Simulation summary

monoclinic Ba$_{2}$SrWO$_{6}$ (C2/m, No. 12) by hybrid DFT (HSE06) → lattice constant a 10.43 Å, lattice constant b 6.036 Å, lattice constant c 6.130 Å, density 6.739 g/cm³, mean distance to the nearest neighbour 2.127 Å, β of the conventional cell 124.9 °
orthorhombic MgVO$_{3}$ (Cmcm, No. 63) by DFT (r2SCAN) → lattice constant a 5.247 Å, lattice constant b 10.11 Å, lattice constant c 5.225 Å, density 2.953 g/cm³, mean distance to the nearest neighbour 1.827 Å
rhombohedral Nb$_{3}$Mo$_{2}$Cu$_{2}$ (R3m, No. 160), at 4.5 GPa by DFT (r2SCAN) → lattice constant a 2.759 Å, lattice constant c 49.58 Å, density 9.107 g/cm³, mean distance to the nearest neighbour 2.680 Å, shortest distance from Cu to its first shell of neighbours 2.488 Å, longest distance from Cu to its first shell of neighbours 2.759 Å
Ga6AlPSb6 (Imm2), -3% biaxial strain in the (001) plane by hybrid DFT (HSE06) → lattice constant a 4.147 Å, lattice constant b 29.04 Å, lattice constant c 6.184 Å, density 5.382 g/cm³, mean distance to the nearest neighbour 2.547 Å, shortest distance from P to its first shell of neighbours 2.379 Å
monoclinic SiMnSe$_{4}$ (C2/m, No. 12), +1% biaxial strain in the (100) plane by rVV10 → lattice constant a 13.08 Å, lattice constant b 3.588 Å, lattice constant c 6.319 Å, density 5.089 g/cm³, mean distance to the nearest neighbour 2.506 Å, shortest distance from Se to its first shell of neighbours 2.504 Å
Sr2Fe2O5 (Pbcm), -0.8% uniaxial strain along [010] by DFT (r2SCAN) → lattice constant a 5.429 Å, lattice constant b 11.08 Å, lattice constant c 16.08 Å, density 5.038 g/cm³, mean distance to the nearest neighbour 2.024 Å, shortest distance from O to its first shell of neighbours 1.869 Å; vs measured: Sr2Fe2O5 (Pbcm): a = 5.551 Å (single crystal, 295 K, single-crystal synchrotron X-ray diffraction, on the paper's own axes)
trigonal ordered Hf$_{0.8}$Ti$_{0.2}$SeTe (P3m1, No. 156), -0.75% uniaxial strain along [1-100] by r2SCAN+rVV10 → lattice constant a 3.797 Å, lattice constant c 32.62 Å, density 7.287 g/cm³, mean distance to the nearest neighbour 2.724 Å, shortest distance from Se to its first shell of neighbours 2.564 Å, longest distance from Se to its first shell of neighbours 2.683 Å
monoclinic C$_{4}$H$_{7}$I$_{2}$NS$_{2}$ (Cc, No. 9), at 10 GPa by r2SCAN+D3(BJ) → lattice constant a 14.49 Å, lattice constant b 5.509 Å, lattice constant c 11.19 Å, density 3.708 g/cm³, mean distance to the nearest neighbour 1.374 Å, shortest distance from I to its first shell of neighbours 2.564 Å; vs measured: C4H7I2NS2 (Cc): a = 16.121, b = 5.95, c = 13.105 Å (293 K, X-ray diffraction, on the paper's own axes)